scandium monoselenide (No. 164), ε_biax = +2% in the (0001) plane
functional: LDA
D(E) averaged from about 0.4 eV below to about 0.4 eV above EF: 0.474 states/eV per atom

InGa₃Te₂Se₂ (No. 156)
functional: PET-OMat-S+D3(BJ) (machine-learned potential)
lowest ω_opt(Γ) (< 0 if imaginary): 20.20 1/cm

Hf₂Ti₃NbN₆ (No. 12), ε_biax = +2% in the (001) plane
functional: PBEsol
computed bandgap energy: 0.00 eV

hexagonal Ni₂In
functional: AM05
volume: 13.4 Å³/atom
expt.: volume 12.97 Å³/atom (diffraction)

LuSi₂NbO₈ (No. 119)
functional: MACE-MPA-0+D3(BJ) (machine-learned potential)
remark: without LO-TO splitting
highest phonon wavenumber at q = 0 (without LO–TO splitting): 1020 1/cm

Lu₂GaScO₆ (No. 187)
functional: PBEsol
volume: 12.5 Å³/atom

Fe₃Co₃Pd₂Ni₄ (No. 8)
functional: PBEsol
volume: 11.4 Å³/atom

1T-hafnium(IV) sulfide, ε_biax = +2.4% in the (0001) plane
functional: PBE+D3(BJ)
ε(0): 30.9
expt.: unstrained HfS2 (CdI2 type, P-3m1): static permittivity 23.1 (in the basal plane, 298 K, infrared reflectance)

WTe2 (Pmn21), +0.75% shear strain between [010] and [100]
functional: vdW-DF-cx
D(E) averaged from about 0.4 eV below to about 0.4 eV above EF: 0.297 states/eV per atom

Ge₂ZrTiO₆ (No. 99)
functional: MACE-MPA-0 (machine-learned potential)
volume: 13.6 Å³/atom

BaHg₂SnO₅ (No. 156)
functional: r2SCAN+D3(BJ)
remark: doubtful
D(E) averaged from about 0.2 eV below to about 0.2 eV above EF: 0.067 states/eV per atom

Pb₅Bi (No. 155)
functional: PBE
computed bandgap energy: 0.00 eV